compound  symmetry  system  experimental value  theory  remark  result
orthorhombic CrPdPt4  #47  -  -  DFT (PBEsol)  -  N(E) within ~0.4 eV of EF 1.234 states/eV per atom; spin polarisation near the Fermi level 18.06 %; largest normal-mode wavenumber at the simulation cell's Brillouin-zone center 229.1 1/cm; maximum site-projected spin moment 1.397 μB
cubic IrNbPb  #216  -  -  DFT-LDA  doubtful  hole effective mass mh* harmonically averaged over directions 0.381 m₀
rhombohedral C2TaV2  #166  -  -  PET-OMAD-S (machine-learned potential)  -  modulus of rigidity (Hill average) 113.2 GPa; E_Hill 293.1 GPa; stiffness matrix element C11 439.8 GPa; stiffness matrix element C12 118.8 GPa; stiffness matrix element C13 153.2 GPa; stiffness matrix element C33 411.3 GPa
hexagonal HgP2  #194  -  -  r2SCAN meta-GGA  doubtful: it relaxed to a cell whose proportions differ from the given one's by over 8%  lowest Γ-point phonon frequency excluding acoustic modes (imaginary reported as negative) 12.03 1/cm
orthorhombic AgInSeTe  #24  -  -  SevenNet-0 (machine-learned potential)  -  E_form -0.36 eV per atom
monoclinic Bi2FO4Sc  #12  -  -  r2SCAN meta-GGA  -  density 8.287 g/cc; mean nearest-neighbour distance 2.228 angstrom; lattice constant a 10.53 angstrom; length of lattice vector b 3.370 angstrom; unit cell dimension c 6.814 angstrom; lattice angle β of the conventional cell 115.2 degrees
rhombohedral NaSbTe2  #160  -  NaSbTe2 (alloy, Fm-3m): band gap 0.47 eV  HSE03  -  calculated E_gap 0.76 eV
rhombohedral GaLaNi2  #166  -  -  vdW-DF2  -  E_form -0.53 eV per atom
LiYLuF7  Amm2  -  -  DFT (PBEsol)  -  average volume per atom 16.3 Å3/atom
LaZnAl  Imm2  -  -  PET-MAD-S 1.6 (machine-learned potential)  -  E_form -0.50 eV per atom
orthorhombic Cl3HRb4  #65  at 6 gigapascals  -  PBEsol+D3(BJ)  -  calculated E_gap 3.95 eV
PdIn  Pm-3m  -2% biaxial strain in the (111) plane  -  DFT-LDA  -  average volume per atom 16.5 Å3/atom